DFT results

Ca2NiCuSn4 (space group Amm2), (010) surface, 10.9 Å film
functional: r2SCAN+rVV10
electronic DOS in a window of about ±0.2 eV centered on the Fermi energy: 0.421 states/eV per atom

Al3Au2RhZrHf2 (space group Amm2, #38), (010)-oriented surface, 5.8 Å slab
functional: optB88-vdW
electronic DOS in a window of about ±0.2 eV centered on the Fermi energy: 0.795 states/eV per atom

CaNi4Sb2 (space group P42/mnm), (100) surface, 7.5 Å film
functional: HSE06
electronic DOS in a window of about ±0.2 eV centered on the Fermi energy: 0.578 states/eV per atom

NiRuMo2 (space group I4/mmm, #139), (100)-oriented surface, 5.7 Å slab
functional: r²SCAN
electronic DOS in a window of about ±0.2 eV centered on the Fermi energy: 0.986 states/eV per atom

RhSr6Sb2, slab cut parallel to the (10-10) plane, slab thickness of about 8 Å, indexed in the ordered cell, Sr atoms nearest the surface replaced with Ba
functional: HSE06
electronic DOS in a window of about ±0.2 eV centered on the Fermi energy: 0.509 states/eV per atom

L21 GaCu2Sc
functional: TASK
electronic DOS in a window of about ±0.2 eV centered on the Fermi energy: 0.292 states/eV per atom
average vF: 6.889 10⁵ m/s

Zn5Au2Ir (space group I4/mmm, #139), (100)-oriented surface, 8.0 Å slab
functional: LDA
electronic DOS in a window of about ±0.2 eV centered on the Fermi energy: 0.271 states/eV per atom

IrFe3 (space group R-3m, #166), (0001)-oriented surface, 3.4 Å slab
functional: r²SCAN
electronic DOS in a window of about ±0.2 eV centered on the Fermi energy: 0.778 states/eV per atom
spin polarization near the Fermi level: -37.46 %
maximum spin magnetic moment on a single atom: 3.151 μ_B

Ni5PdPt4 (space group P4/mmm, #123), (101)-oriented surface, 10.6 Å slab
functional: HSE06
electronic DOS in a window of about ±0.2 eV centered on the Fermi energy: 0.318 states/eV per atom
spin polarization near the Fermi level: -25.60 %
maximum spin magnetic moment on a single atom: 1.457 μ_B

PtCaSiGe2 (space group I4mm, #107)
functional: r²SCAN
electronic DOS in a window of about ±0.2 eV centered on the Fermi energy: 0.310 states/eV per atom

U2Pd2Sn (space group P4/mbm)
functional: PBEsol
electronic DOS in a window of about ±0.2 eV centered on the Fermi energy: 2.995 states/eV per atom
spin polarization near the Fermi level: 76.07 %
maximum spin magnetic moment on a single atom: 1.961 μ_B
observed: ordered moment = 2 μB (for U, 10 K, neutron diffraction)

TaTi3 (space group Imm2, #44)
functional: SOGGA
electronic DOS in a window of about ±0.2 eV centered on the Fermi energy: 1.270 states/eV per atom
average vF: 2.743 10⁵ m/s

WVNb2 (space group Fm-3m, #225), (110)-oriented surface, 9.0 Å slab
functional: r²SCAN
electronic DOS in a window of about ±0.2 eV centered on the Fermi energy: 1.112 states/eV per atom

CoIrTa (space group P63/mmc, #194), (10-10)-oriented surface, 3.7 Å slab
functional: vdW-DF-cx
electronic DOS in a window of about ±0.2 eV centered on the Fermi energy: 0.928 states/eV per atom

SrMg2Pt (space group Cmcm), (001) surface, 12.2 Å film
functional: r2SCAN+SOC
electronic DOS in a window of about ±0.2 eV centered on the Fermi energy: 0.503 states/eV per atom

RhZn2Ga (space group P63/mmc), (0001) surface, 7.9 Å film
functional: r2SCAN+D3(BJ)
remark: doubtful
electronic DOS in a window of about ±0.2 eV centered on the Fermi energy: 0.418 states/eV per atom